Simulation summary

We ran PBE+U on GdPd$_6$As$_4$ [P-6m2, #187] and found that its largest spin moment on one atom is 6.910 μB.

We ran r²SCAN on Co3Cu3Cd2N2 [P-4m2] (+1.6% biaxial strain in the (001) plane) and found that its net magnetic moment is 0.3 μB/atom.

We ran HSE06 on FeO$_4$ [C2/c, #15] (on the lattice of RuO4) and found that its calculated band gap is 1.8 eV.

When Ba2TiSnO6 [Pmm2] is calculated with optB86b-vdW (remark: doubtful), the hole mass (harmonic mean over directions) is 1.151 m_e.

We ran PBE+D3(BJ) on ordered Mo$_{0.5}$W$_{0.5}$S$_2$ [P-6m2, #187] (+1% biaxial strain in the (0001) plane) and found that its energy relative to the unstrained cell is 2.906 meV/atom and its mean in-plane stress, positive in tension is 2.829 GPa.

We ran MACE-MPA-0 (machine-learned potential) on YScGaN$_3$ [P3m1, #156] and found that its formation energy is -1.2 eV/atom.

When CdNiCl4 [I-4] is calculated with PBE, the volume is 29 Å³/atom.

We ran PBEsol on hcp iron and found that its volume is 10 Å³/atom. When Fe (Im-3m) is measured, the volume is 11.77 Å³/atom (300 K, diffraction).

We ran LAK on a 2D sheet of BiSb$_3$Te$_6$ (+0.5% biaxial strain in its plane) and found that its electron affinity is 4.0 eV.

We ran GLLB-SC on a 2D sheet of GeBi$_2$Te$_4$ (+1.6% uniaxial strain in its plane, at right angles to a shortest lattice vector, other dimensions held) and found that its calculated smallest direct gap is 1.804 eV.

When Sn$_2$SO$_3$ [R-3m, #166] is calculated with r²SCAN, the calculated band gap is 2.4 eV.

We ran SevenNet-l3i5 (machine-learned potential) on GeHfN$_2$ [R-3m, #166] (remark: without LO-TO splitting) and found that its highest zone-center phonon frequency is 507 cm-1.

When GaAl$_2$N$_3$ [P3m1, #156] (+1.5% biaxial strain in the (10-10) plane, other dimensions held) is calculated with PBE, the mean electron effective mass is 0.23 m_e.

We ran PBEsol on TaNbB2 [Pm] and found that its volume is 11 Å³/atom.

When ordered W$_{0.5}$Mo$_{0.5}$ [Cmmm, #65] (+3% biaxial strain in the (010) plane) is calculated with EAM (force field), the energy relative to the unstrained cell is 41.21 meV/atom and the mean in-plane stress, positive in tension is 13.10 GPa.

When Sb$_3$Se$_2$S [P-3m1, #164] is calculated with PBE+D3 (remark: doubtful: it includes the strain energy of another functional's geometry), the formation energy is -0.1 eV/atom.

We ran PET-OMat-S (machine-learned potential) on HfZr2TiO8 [C222] (-2% biaxial strain in the (001) plane) and found that its volume is 14 Å³/atom.

We ran LDA on MgZnO2 [P-6m2] (-1.5% biaxial strain in the (10-10) plane, other dimensions held) and found that its calculated band gap is 1.4 eV. Measurements on Mg0.5Zn0.5O (alloy) find a band gap of 4.5 eV (film).

We ran PBE on cubic lead titanate [Pm-3m, #221] (started as Pm-3m) and found that its energy relative to the P4mm structure is 43.82 meV/atom.

When TiMo$_2$NbS$_8$ [P3m1, #156] (-3% uniaxial strain along [1-100], other dimensions held) is calculated with r2SCAN+rVV10, the density of states within about 0.4 eV of the Fermi level is 0.260 states/eV per atom.

We ran PET-MAD-S 1.6 (machine-learned potential) on zincblende indium phosphide [F-43m, #216] and found that its volume is 26 Å³/atom. Measurements on it find a volume of 25.27 Å³/atom (diffraction).

When a 2D sheet of molybdenum disulfide (on the lattice of MoSe2) is calculated with WC, the calculated smallest direct gap is 1.386 eV.

We ran EAM (force field) on FePt$_2$Ni [P4/mmm, #123] (-2% uniaxial strain along [001]) and found that its energy relative to the unstrained cell is 0.815 meV/atom and its uniaxial stress, positive in tension is -0.943 GPa.

We ran PBE on RuCo$_2$NiSi$_8$ [P4/mmm, #123] (at 4 GPa) and found that its density of states within about 0.4 eV of the Fermi level is 0.343 states/eV per atom.

When Ga$_2$AsBi [P-4m2, #115] is calculated with r²SCAN, the density of states within about 0.2 eV of the Fermi level is 0.381 states/eV per atom.

When WTiLi2F12 [R-3m, no. 166] (+3% biaxial strain in the (0001) plane) is calculated with PBE+D3(BJ), the energy relative to the unstrained cell is 3.844 meV/atom and the mean in-plane stress, positive in tension is 1.664 GPa.

When CdMg3S2Se2 [Cmm2] (+1.5% biaxial strain in the (001) plane, other dimensions held) is calculated with HSE06@PBE, the calculated band gap is 3.0 eV.

We ran PBEsol+SOC on wurtzite AlN [P63mc] and found that its calculated band gap is 4.2 eV. As measured, it has a band gap of 6.1 eV (direct).

We ran PET-OMat-S+D3(BJ) (machine-learned potential) on Te$_2$As$_2$S [C2/m, #12] (+2.4% biaxial strain in the (100) plane, other dimensions held) and found that its energy relative to the unstrained cell is 8.560 meV/atom and its mean in-plane stress, positive in tension is 2.094 GPa.

When zirconium(IV) nitride [I-43d, #220] is calculated with SCAN, the calculated band gap is 1.9 eV. Measurements on Zr3N4 (phase not stated) find a band gap of 2.2 eV (approximate value).

When ordered Ga$_{0.5}$Al$_{0.5}$Sb [P3m1, #156] is calculated with r²SCAN, the mean electron effective mass is 0.12 m_e.

When W4S7Se [P3m1] (+2.4% biaxial strain in the (0001) plane) is calculated with PBE+D3(BJ) (remark: without LO-TO splitting), the highest zone-center phonon frequency is 423 cm-1.